{"compound": "MoSi2Zr", "space_group": "R-3m, No. 166", "method": "r²SCAN", "lowest optical phonon frequency at Γ (imaginary shown as negative) [cm^-1]": 137.5}
{"compound": "NaYSe2", "space_group": "R-3m", "system": "-0.8% biaxial strain in the (0001) plane", "method": "GGA-PBEsol", "elastic stiffness coefficient c33 [GPa]": 60.95, "elastic stiffness coefficient c44 [GPa]": 23.95, "strain energy per atom [meV per atom]": 1.072, "direction-averaged in-plane stress σip (positive for tension) [GPa]": -0.804, "ν_VRH": 0.241, "longitudinal sound speed in the polycrystalline material [km s⁻¹]": 4.184}
{"compound": "Ni2Ti3", "space_group": "P-3m1, No. 164", "method": "r²SCAN", "remark": "doubtful", "elastic stiffness coefficient c44 [GPa]": 41.55, "ν_VRH": 0.372, "longitudinal sound speed in the polycrystalline material [km s⁻¹]": 5.748, "polycrystalline shear wave velocity [km s⁻¹]": 2.593, "Debye temperature (elastic) [K]": 351.1}
{"compound": "reidite-type hafnium silicate", "method": "GGA-PBEsol", "remark": "without LO-TO splitting", "maximum zone-center phonon frequency (no LO-TO splitting) [cm^-1]": 886, "measured": "HfSiO4 (I41/amd): highest zone-centre phonon = 1022 cm⁻¹ (powder, Raman spectroscopy)"}
{"compound": "RbS2Y", "space_group": "R-3m, No. 166", "method": "PET-OMAD-S (machine-learned potential)", "elastic stiffness coefficient c44 [GPa]": 26.79, "ν_VRH": 0.245, "longitudinal sound speed in the polycrystalline material [km s⁻¹]": 4.636, "polycrystalline shear wave velocity [km s⁻¹]": 2.693, "Debye temperature (elastic) [K]": 298.9}
{"compound": "niobium (Nb)", "method": "GGA-PBEsol", "remark": "doubtful", "DOS within ~0.4 eV of EF [states/eV per atom]": 1.357}
{"compound": "hcp thallium", "method": "PET-OMAD-S (machine-learned potential)", "volume per atom [Å3/atom]": 28.5, "measured": "volume = 28.57 Å³/atom (297 K, diffraction)"}
{"compound": "CHf3N2", "space_group": "P-3m1, No. 164", "method": "PET-MAD-S 1.6 (machine-learned potential)", "bulk modulus B0 [GPa]": 218}